DFT results

Q: What does HSEsol give for Zn4MgSeTe4 [No. 44] (uniaxially strained by +2.4% along [001])?
A: The calculated VBM–CBM gap is 1.88 eV.

Q: What does r2SCANh give for Cd2Zn2SeTe3 [No. 160]?
A: The calculated VBM–CBM gap is 1.40 eV.

Task: estimate the RPBE result for Ti3AlN [Pm-3m] (-1.5% uniaxial strain along [110]).
Answer: calculated VBM–CBM gap 0.00 eV

Task: estimate the HSE06@PBE result for a 2D form of As4SSe5.
Answer: calculated VBM–CBM gap 1.26 eV

Q: What does LAK give for a 2D form of GeSb2Se2Te2 (+2.25% uniaxial strain along the shortest lattice vector) (remark: doubtful: the k-points may have missed a band edge, or a crossing of bands)?
A: The calculated VBM–CBM gap is 0.72 eV.

Task: estimate the LDA result for hexagonal Ge2Sb2Te5 [P-3m1] (at 1.5 GPa).
Answer: calculated VBM–CBM gap 0.00 eV
Experimentally, Ge2Sb2Te5 (hexagonal, P-3m1) at ambient pressure has an optical gap of 0.5 eV.

Q: What does PBE give for Hg6SeTe5 [P3m1]?
A: The calculated VBM–CBM gap is 0.00 eV.

Task: estimate the GW (G0W0 from PBE) result for LiNO3 (lithium nitrate) [No. 167].
Answer: calculated VBM–CBM gap 6.75 eV

Q: What does HSEsol give for cubic perovskite lead metastannate [No. 221]?
A: The calculated VBM–CBM gap is 2.55 eV.
Measurements on PbSnO3 (Fd-3m) find a band gap of 2.8 eV (powder, UV-vis diffuse reflectance).

Task: estimate the r2SCAN result for Mn4P [No. 221] (remark: not the ground state).
Answer: calculated VBM–CBM gap 0.00 eV

Q: What does HSE06 give for Pb2Sn2S3Se [R3m] (+5.4% shear strain between [0001] and [1-100])?
A: The calculated VBM–CBM gap is 0.53 eV.

Task: estimate the WC result for Y3CF5 [P-62m] (at 4 GPa).
Answer: calculated VBM–CBM gap 0.99 eV

Q: What does PBE give for a sheet of Al2SeS?
A: The calculated VBM–CBM gap is 2.03 eV.

Task: estimate the r2SCAN+rVV10 result for WMo3S8 [No. 44] (under biaxial strain of +2% in the (010) plane).
Answer: calculated VBM–CBM gap 0.62 eV

Q: What does GW (G0W0 from PBE) give for c-boron phosphide (under biaxial strain of +3% in the (001) plane)?
A: The calculated VBM–CBM gap is 1.34 eV.
Experiment gives unstrained BP (F-43m) a band gap of 2.0 eV (298 K).

Task: estimate the PW91 result for Al2AsSb [No. 160] (sheared by +3% between the [1-100] and [0001] axes).
Answer: calculated VBM–CBM gap 0.51 eV